HgMgTe2 [P-4m2], on the lattice of CdHgTe2 by PBEsol → theoretical minimum direct band gap 0.550 eV
Al2STe2 [Imm2] by PET-OMAD-S (machine-learned potential) → lowest optical phonon frequency at Γ (imaginary shown as negative) 72.73 1/cm, average lattice thermal conductivity at 300 K 4.640 W/(m K), Tr(κL)/3 at 300 K with zero isotopic mass variance 4.749 W/(m K)
TaCeSbO [P4/nmm] by PBEsol → lowest optical phonon frequency at Γ (imaginary shown as negative) 77.13 1/cm
RbBa2O6At [R-3] by HSE06 → lowest optical phonon frequency at Γ (imaginary shown as negative) 66.43 1/cm
w-BN [P63mc], +1.2% uniaxial strain along [11-20] by HSE06+BSE → binding energy of the lowest Q = 0 exciton 0.561 eV, real part of the complex refractive index at 589 nm with excitonic effects 2.204; vs lab value: unstrained BN (hexagonal, P63/mmc): exciton binding energy 130 meV, or 0.13 eV; unstrained BN (zincblende, F-43m): refractive index 2.1 (300 K)
Cd2SnSe2S2 [Fmm2] by r2SCAN50 → theoretical band-gap energy 4.7 eV
InGaAs2 [Cm], -0.75% biaxial strain in the (001) plane by r²SCAN → theoretical minimum direct band gap 0.342 eV; vs lab value: Ga0.5In0.5As (alloy, F-43m): band gap 0.72 eV (polycrystal, 300 K, direct, n = 5e16 to 2.5e18 cm-3, photoconductivity)
SnAg2BaS4 [I222], -1.2% uniaxial strain along [010] by B1WC → theoretical minimum direct band gap 2.155 eV
VCs2I3F [Immm] by AM05 → net magnetization 0.4 μ_B/atom
Mg3SnSeTe3 [Pmm2] by r²SCAN → reciprocal of the direction-averaged inverse hole effective mass 0.739 mₑ
Cu2IrHg [P4/mmm], on the lattice of Cu2IrZn by r2SCAN+SOC → DOS within ~0.2 eV of EF 0.462 states/eV per atom, ⟨vF⟩ 5.129 10⁵ m/s
MgLi2GeSe4 [I-4] by PBEsol → me* 0.62 mₑ
MgCa3PAsI2 [Pm] by PBEsol → me* 0.42 mₑ
Zr2TaS6 [P-3m1] by rVV10 → DOS within ~0.2 eV of EF 0.338 states/eV per atom
LaNi2P2 [I4/mmm], at 7.5 GPa by LDA → volume 14 Å³/atom; vs lab value: LaNi2P2 (I4/mmm) at ambient pressure: volume 15.47 Å³/atom (diffraction)
KRbO [P42/mmc] by MS-B86bl → volume 26 Å³/atom
B2AlP2As [I-4m2] by PBEsol → lowest optical phonon frequency at Γ (imaginary shown as negative) 143.0 1/cm
weberite-type TaLa3O7 by r2SCAN+D3(BJ)+SOC → volume 15 Å³/atom
AgLi3 [Cmmm] by LDA → DOS within ~0.2 eV of EF 0.376 states/eV per atom, ⟨vF⟩ 7.260 10⁵ m/s
TiCrAs2 [P-3m1] by SevenNet-0 (machine-learned potential) → highest Γ-point phonon frequency of the simulation cell 257.8 1/cm
Pt3Ru2 [R-3m], +2.4% biaxial strain in the (0001) plane by HSE06 → DOS within ~0.2 eV of EF 0.875 states/eV per atom, E_strain 28.72 meV per atom, average in-plane normal stress (+ tensile, − compressive) 12.79 GPa
PbLaO2Cl [I4mm] by PBEsol → total (electronic + ionic) dielectric constant 18
ZnPtF4 [I-4] by LDA (remark: doubtful: it relaxed to a cell whose proportions differ from the given one's by over 8%) → volume 12 Å³/atom
Al3Ga2PdMg3 [P-62m] by SevenNet-0 (machine-learned potential) → elastic stiffness constant C44 13.00 GPa, ν_VRH 0.405, longitudinal wave speed cL in a polycrystal 4.644 km s⁻¹, S-wave velocity of the polycrystalline material 1.854 km s⁻¹, Debye temperature derived from elastic moduli 236.6 K
CsHF [C2/m], +0.75% uniaxial strain along [100] by PBEsol (remark: without LO-TO splitting) → highest phonon wavenumber at q = 0 (without LO–TO splitting) 4004 1/cm
La2Zn [C2/c] by PBEsol → volume 28 Å³/atom
Sr2Ba2P2O [I4/mmm] by SevenNet-0+D3(BJ) (machine-learned potential) → lowest optical phonon frequency at Γ (imaginary shown as negative) 50.91 1/cm
Ag2NaCsSe2 [P-3m1] by PBEsol → formation energy -0.6 eV per atom
BaS3 [Aea2], +1.2% uniaxial strain along [010] by PBEsol (remark: doubtful) → total (electronic + ionic) dielectric constant 10
TaRu2ZrN4 [P2/m] by PBEsol (remark: without LO-TO splitting) → highest phonon wavenumber at q = 0 (without LO–TO splitting) 616 1/cm
In2ZnO2Se2 [C2] by SevenNet-0 (machine-learned potential) → incompressibility 48 GPa
Cd4MgSeTe4 [Imm2] by r2SCAN0 → theoretical band-gap energy 2.6 eV